Simulation summary

## triclinic NiHf$_{11}$O$_{24}$ in P-1
HSE results
calculated energy gap: 2.25 eV

## triclinic TlCd$_{15}$Be$_{4}$S$_{20}$ in P1
r2SCANh results
calculated energy gap: 1.11 eV

## monoclinic Ca$_{4}$PbO$_{5}$ in C2/m
HSE results
calculated energy gap: 3.62 eV

## Lu7BiO12 in C2/c
r²SCAN results
calculated energy gap: 3.00 eV

## monoclinic InGa$_{2}$Te$_{3}$ in C2/m
HSE results
calculated energy gap: 1.73 eV

## AlCl2 in Pnna
HSE results
calculated energy gap: 4.20 eV

## Cs2RbAl2AsSe3 in Pnma
HSE results
calculated energy gap: 2.66 eV

## BeSi2CN2 in Cmc21, start: r²SCAN
GW (G₀W₀@r2SCAN) results
calculated energy gap: 4.59 eV

## trigonal Mg$_{9}$Sb$_{2}$AsN$_{3}$ in P-3m1
HSE results
calculated energy gap: 1.70 eV

## monoclinic LiGeSi$_{2}$As$_{3}$ in C2/m
HSE results
calculated energy gap: 1.62 eV

## monoclinic Bi$_{2}$OF$_{4}$ in C2/c
DD-RSH-CAM with spin-orbit coupling results
calculated energy gap: 6.43 eV

## rhombohedral GaAl$_{3}$O$_{6}$ in R3
HSEsol results
calculated energy gap: 7.03 eV
expt.: GaAl3O6 (alloy, R-3c): band gap = 7.88 eV (film, XPS energy-loss onset)